HgAg2SiTe4 [I-42m, No. 121] by MACE-MPA-0 (machine-learned potential) → volume 32.8 Å³/atom
NiVSi [F-43m, No. 216] by DFT (PBEsol) → bulk modulus 184 GPa
TiS2, neutral vacancy on the Ti sublattice (V_Ti) in a sheet, 48-atom cell, Ti-rich by DFT (PBE) → formation energy 7.29 eV
IrTaTe4, Nb incorporated on the Ta sublattice (Nb_Ta) in a sheet, 16.7% Nb by optB88-vdW → electron affinity 4.54 eV
ilmenite TiCoO3 by DFT (r2SCAN) → largest spin moment on one atom 2.512 μB; vs lab value: ordered moment 3.08 μB (ilmenite, for Co, 1.5 K, neutron powder diffraction)
B1 CdS, (001) slab, 13.6 Å film by DFT (PBEsol) (remark: doubtful) → work function 5.12 eV; vs lab value: CdS (P63mc): work function 4.7 eV
Zn5S3SeTe [Imm2], (010) surface, 5.9 Å film by HSEsol → ionization energy 5.72 eV
GeO2 [P6322] by DFT (PBE) → formation energy -1.55 eV/atom; vs lab value: GeO2 (phase not stated): formation enthalpy -580 kJ/mol (298 K)
Al2InGaN2As2 [Cmm2] by DFT (PBE) → density 4.898 g/cm³, mean distance to the nearest neighbour 2.125 Å, lattice constant a 6.632 Å, lattice constant b 7.817 Å, lattice constant c 5.446 Å, mean distance from In to its 2 nearest neighbours 2.320 Å
Cd3S2Se [P3m1, No. 156], neutral vacancy on the Se sublattice (V_Se), 24-atom cell by DFT (PBE) → mean outward shift of the defect site's first shell of neighbours -0.248 Å, largest shift of a host atom 0.495 Å
Mo2WTa [Cmm2, No. 35], (010) slab, 9.1 Å film by DFT (r2SCAN) → work function 4.72 eV
ZrHfSe2Te2 [Pm, No. 6], sheet, 1 layer by DFT (PBEsol) (remark: doubtful: the k-mesh, or the interpolation on it, may be too coarse) → density of states within about 0.2 eV of the Fermi level 0.202 states/eV per atom
Pb4CdTe5 [I4/m] by PET-OMAD-S (machine-learned potential) → formation energy -0.34 eV/atom
SnTi3Mg2O10 [Cm, No. 8] by SevenNet-l3i5 (machine-learned potential) → transverse speed of sound in a polycrystal 3.942 km/s, elastic Debye temperature 571.5 K
rutile (TiO2), (110) slab, 9.9 Å film by RPBE → electron affinity 5.73 eV; vs lab value: TiO2 (rutile, P42/mnm): electron affinity 3.9 eV (approximate)
Li2RhGa [F-43m], (110) surface, 8.4 Å film by DFT (PBE) → calculated band gap 0.00 eV
Al5PAs4 [Cm, No. 8] by HSE06@PBE → calculated band gap 2.10 eV
Ta2AsP [P-6m2, No. 187], (11-20) slab, 10.0 Å film by DFT (PBEsol) → surface energy 2.60 J/m2
Nb2S3Se [P3m1, No. 156], As incorporated on the Se sublattice (As_Se), 1 in 4 by optB88-vdW (remark: doubtful: it includes the strain energy of another functional's geometry) → substitution energy 1.64 eV
SnCaGeO5 [C2/c, No. 15] by DFT (PBEsol) → mean electron effective mass 0.34 m_e
W2MoS3Se3, I substituting for Se (site 3 of 3) in a sheet, 11.1% I by DFT (PBE) (remark: doubtful) → electron affinity 3.64 eV
ZrHf2S5Te, sheet by DFT (PBE) → electron affinity 5.03 eV
RuNi [P4/mmm, No. 123] by DFT (r2SCAN) → volume 12.1 Å³/atom
LaC2, (001) film, about 13 Å thick by PBEsol+D3 → calculated band gap 0.00 eV
In2PAs [Pmn21], (100) surface, 6.4 Å film by DFT (PBEsol) (remark: doubtful: it includes the strain energy of another functional's geometry) → surface energy 0.63 J/m2
VTa2C3 [Immm, No. 71], (010) slab, 10.9 Å film by DFT (r2SCAN) → work function 3.79 eV
IrLaP [I41md, No. 109], (110) slab, 4.4 Å film by DFT (PBEsol) → surface energy 1.22 J/m2
Bi-I, (11-20) slab, 9.2 Å film by DFT (LDA) (remark: doubtful: it includes the strain energy of another functional's geometry) → surface energy 0.52 J/m2; vs lab value: Bi (phase not stated): mean surface energy 0.55 J/m² (523 K)
HfZrS2Se2 [Cm] by MACE-MPA-0+D3(BJ) (machine-learned potential) → formation energy -1.52 eV/atom
Ti2YS4I [P4/mmm, No. 123] by DFT (PBEsol) (remark: without LO-TO splitting) → highest zone-center phonon frequency 385 cm-1
VTiSi2 [Cmmm], Mn substituting for V, 1 in 8 by MACE-MPA-0 (machine-learned potential) → substitution energy 0.32 eV
TiHf2S6 [P-1, No. 2], vanadium incorporated on the Ti sublattice, 1 in 4 by PBE+D3(BJ) (remark: doubtful) → net spin moment of the cell 0.032 μB, largest spin moment on one atom 0.031 μB